Computed values

Compound; Space group; Method; Result; expt.
Mg6GeN2Se; P4/mmm; HSE06; "calculated minimum direct band gap 0.55 eV; crystal density 3.57 g cm⁻³; energy relative to the most stable decomposition products 25 meV per atom"; -
beta-SbO2; -; HSE06; calculated minimum direct band gap 3.57 eV; SbO2 (Pna21): band gap 3.26 eV (powder, UV-vis absorption at room temperature)
ScIrTe; F-43m; HSE06; calculated minimum direct band gap 0.19 eV; -
SrZn2P2; P-3m1; HSE06; calculated minimum direct band gap 1.79 eV; smallest direct gap 1.89 eV (powder, diffuse reflectance)
CaBeO2; I-42d; r²SCAN; calculated minimum direct band gap 5.51 eV; -
PdP2O6; Pmna; HSE06; calculated minimum direct band gap 4.05 eV; -
Rb2Mg2W3O12; P213; r²SCAN; calculated minimum direct band gap 5.08 eV; -
spinel ZnGa2O4; Fd-3m; HSE06; calculated minimum direct band gap 4.67 eV; -
MgInCl3; Cmcm; HSE06; calculated minimum direct band gap 3.24 eV; -
InGaS3; Ama2; HSE06+D3; "calculated minimum direct band gap 3.04 eV; crystal density 4.17 g cm⁻³; energy relative to the most stable decomposition products 17 meV per atom"; InGaS3 (P61): band gap 2.73 eV (imaging spectroscopic ellipsometry)
beta-Zn2P2O7; -; HSE06; "calculated minimum direct band gap 6.46 eV; crystal density 4.23 g cm⁻³; energy relative to the most stable decomposition products 28 meV per atom"; Zn2P2O7 (α, C2/c): density 4.13 g/cm³ (single crystal, X-ray density, X-ray diffraction)
LiLa2O2(PO4); C2; HSE06; calculated minimum direct band gap 6.48 eV; -
Na4Mg4Bi3Sb; Pmc21; HSE06; calculated minimum direct band gap 0.73 eV; -
Pb3Sb2Te6; C2/m; HSE06; calculated minimum direct band gap 1.10 eV; -
CsB3H8; Cmc21; HSE06; calculated minimum direct band gap 7.35 eV; -
monoclinic LiYO2; -; HSE06; "calculated minimum direct band gap 5.79 eV; crystal density 4.11 g cm⁻³; energy relative to the most stable decomposition products 11 meV per atom"; LiYO2 (phase not stated): density 4.12 g/cm³
6H-Ba3SrTa2O9; -; PBE0; "calculated minimum direct band gap 6.61 eV; crystal density 6.73 g cm⁻³"; -
ZnBe2Br6; Pmm2; HSE06; calculated minimum direct band gap 4.74 eV; -
Tl4Sn3Se5; P1; HSE06; calculated minimum direct band gap 1.37 eV; -
K2S3; Cmc21; HSE06; calculated minimum direct band gap 2.42 eV; -
Rb3GaF6; Fm-3m; r²SCAN; calculated minimum direct band gap 6.85 eV; -
NbOI2; P-1; HSE06; calculated minimum direct band gap 1.76 eV; -
NaOCN; Pnma; r²SCAN; calculated minimum direct band gap 5.17 eV; -
NaBiS2; C2/c; HSE06; calculated minimum direct band gap 1.49 eV; NaBiS2 (alloy, Fm-3m): band gap 1.4 eV (nanostructure, optical absorption)
Tl2Sb2TeSe3; Cm; HSE06; calculated minimum direct band gap 0.34 eV; -
orthorhombic Sr2Si; Pnma; HSE06; calculated minimum direct band gap 0.79 eV; -
KMg2Cd2As3; P-4m2; HSE06; calculated minimum direct band gap 1.17 eV; -
Ag4I3Br; Pm-3m; HSE06; calculated minimum direct band gap 3.08 eV; -
SrBrO2(ClO2); Cm; r²SCAN; calculated minimum direct band gap 2.01 eV; -
TlYP2Se6; P21; r²SCAN+rVV10; calculated minimum direct band gap 1.86 eV; -
Hf7O10F8; P21/m; HSE06; "calculated minimum direct band gap 5.93 eV; calculated SOC-corrected band gap 5.80 eV; crystal density 7.68 g cm⁻³; energy relative to the most stable decomposition products 36 meV per atom"; -
RbSb(BF4)F3; P21; HSE06; calculated minimum direct band gap 7.07 eV; -